Computed values

Calculations on orthorhombic Sn3SiGe (Imma) with PET-OMAD-S (machine-learned potential) yield a bulk elastic modulus of 50 GPa. With r2SCAN meta-GGA, we obtain for Ba4Bi7Sb (P2/m) (remark: doubtful: the cells may differ in a second way, such as a distortion that only some of them made, so their differences needn't come from the stated change) a bulk elastic modulus of 39 GPa. Calculations on monoclinic Cu2ZrS3 (C2/m) with PET-OMAD-S (machine-learned potential) yield a bulk elastic modulus of 55 GPa. With PET-OMAD-S (machine-learned potential), we obtain for tetragonal Sn6Ge2TeSe7 (I4/mmm) a bulk elastic modulus of 55 GPa. With r2SCAN meta-GGA, we obtain for rhombohedral ZrPtNi3Pd (R3m) a bulk elastic modulus of 212 GPa. Calculations on monoclinic In6Se3S5 (Cm) with r2SCAN meta-GGA yield a bulk elastic modulus of 54 GPa. With EAM (force field), we obtain for hexagonal Ta3TiCu3 (P-6m2) a bulk elastic modulus of 127 GPa. Calculations on orthorhombic Sr2CdPAs (Cmc2_1) with SevenNet-0 (machine-learned potential) yield a bulk elastic modulus of 40 GPa. With r2SCAN meta-GGA, we obtain for cubic Ti4NiPt3Ge4 (P-43m) a bulk elastic modulus of 164 GPa. Calculations on monoclinic TaNb3W8 (Cm) with PET-OMAD-S (machine-learned potential) yield a bulk elastic modulus of 245 GPa. With PET-OMat-S (machine-learned potential), we obtain for tetragonal PtAgCu2 (P4/mmm) a bulk elastic modulus of 142 GPa. With HSE06 hybrid DFT, we obtain for chalcopyrite zinc silicon phosphide a bulk elastic modulus of 92 GPa. As measured, it has a bulk modulus of 97.5 GPa (powder). With PET-MAD-S 1.6 (machine-learned potential), we obtain for monoclinic Sn4Hg2Se3Te3 (Pm) a bulk elastic modulus of 36 GPa. Calculations on cubic TaMnCoAl (F-43m) with MACE-MPA-0 (machine-learned potential) yield a bulk elastic modulus of 216 GPa. With DFT (PBEsol), we obtain for rhombohedral Ca3Cu7Mg2 (R-3m) a bulk elastic modulus of 67 GPa. With DFT (PBEsol), we obtain for orthorhombic Sn2GeSi (I2_12_12_1) a bulk elastic modulus of 56 GPa. With r2SCAN meta-GGA, we obtain for orthorhombic Ni3Pd3AgBi (Amm2) a bulk elastic modulus of 152 GPa. With PET-OMat-S (machine-learned potential), we obtain for tetragonal Hf5ZrCo4 (P4/mmm) a bulk elastic modulus of 135 GPa. Calculations on BaCaPtAl (R3m) with HSE06 hybrid DFT yield a bulk elastic modulus of 22 GPa. With SevenNet-0 (machine-learned potential), we obtain for rhombohedral CaZn2TeO6 (R3) a bulk elastic modulus of 125 GPa. With MACE-MPA-0 (machine-learned potential), we obtain for cubic HfTi3Ni4Si4 (P-43m) a bulk elastic modulus of 149 GPa. With DFT (PBEsol), we obtain for cubic Zr4Co3NiBi4 (P-43m) a bulk elastic modulus of 130 GPa. With SevenNet-l3i5 (machine-learned potential), we obtain for La4PSe2S (I4/mmm) a bulk elastic modulus of 71 GPa. Calculations on orthorhombic Mg2Zn3S4Se (Imm2) with DFT (PBEsol) yield a bulk elastic modulus of 67 GPa.